Calculated properties

[HSE06] monoclinic Ba2MgAl2As4 (No. 12): computed direct band gap = 1.176 eV
[PBE0-1/3] orthorhombic KGaS3 (No. 36): computed direct band gap = 2.784 eV
[PBEsol] Ag3TaSSe3 (R3m): computed direct band gap = 2.131 eV
[HSE06] orthorhombic ordered Sc0.5In0.5N (No. 59), ε = -3% along [001], all other strain components zero: computed direct band gap = 3.474 eV
[r2SCAN] Li2O (Pnma), +0.5% uniaxial strain along [010]: computed direct band gap = 6.529 eV
[N12] tetragonal FeGa3 (No. 136): computed direct band gap = 0.636 eV
[r2SCAN] monoclinic MgLa2TiO6 (No. 12), uniaxial strain ε = +1.2% along [001]: computed direct band gap = 3.753 eV
[SCAN] tetragonal ordered AlP0.75As0.25 (No. 121), uniaxial strain ε = +1.2% along [001]: computed direct band gap = 1.899 eV
[HSE06] tetragonal ordered In0.4Ga0.6N (No. 119): computed direct band gap = 1.648 eV; vs expt.: In0.4Ga0.6N (alloy, P63mc): band gap 2.05 eV (film, optical transmission)
[HSE06] orthorhombic SnO (No. 31): computed direct band gap = 2.764 eV; vs expt.: SnO (P4/nmm): smallest direct gap 2.27 eV
[evGW0@r²SCAN] beta-Ge3N4: computed direct band gap = 4.267 eV
[DD-PBE0] Sn3GeO8 (P-4m2): computed direct band gap = 4.325 eV